Experiment gives unstrained GaS (hexagonal layered, P63/mmc) a highest zone-centre phonon of 360 cm⁻¹ (300 K, Raman spectroscopy). Within r2SCAN+D3(BJ), 2H-GaS (ε_biax = -1.5% in the (0001) plane) (remark: without LO-TO splitting) is found to have a top optical phonon of 377 cm⁻¹.

Nb₅Mo₃ (R32) was studied in PET-OMat-S (machine-learned potential), where its lowest optical phonon at the zone centre (negative if imaginary) equals 97.39 cm⁻¹.

Within DFT-r2SCAN, SrMg₂Bi₂ (P3̄m1) is found to have a bulk modulus of 37 GPa.

Ge₅Si₂C (P3m1) (+3% uniaxial deformation along [112̄0], cell otherwise fixed) was studied in DFT-PBEsol (remark: doubtful), where its density of states within about 0.2 eV of the Fermi level equals 0.074 states/eV per atom.

RbLaAsCl (R3m) (ε_biax = -1% in the (0001) plane) was studied in PBE+D3(BJ), where its theoretical band gap equals 1.78 eV.

Al4As3Sb (Cm) (+0.5% biaxial strain in the (010) plane) was studied in GFN1-xTB (tight binding), where its volume equals 22.7 Å³ per atom.

Cu₂TlSe₂O₁₀ (C2/m) (ε_biax = -3% in the (001) plane) was studied in SevenNet-0 (machine-learned potential) (remark: doubtful: it relaxed to a cell whose proportions differ from the given one's by over 8%), where its energy relative to the unstrained cell equals 3.961 meV/atom and its mean in-plane stress, positive in tension equals -1.275 GPa.

magnesite (MgCO3) (R-3c) was studied in GLLB-SC, where its hole mass (harmonic mean over directions) equals 3.559 m_e.